DFT results

cubic zirconium tungstate (ZrW₂O₈) [P2₁3], at the r2SCAN geometry
functional: evGW0
theoretical Eg^dir: 6.44 eV
measured: band gap 4.0 eV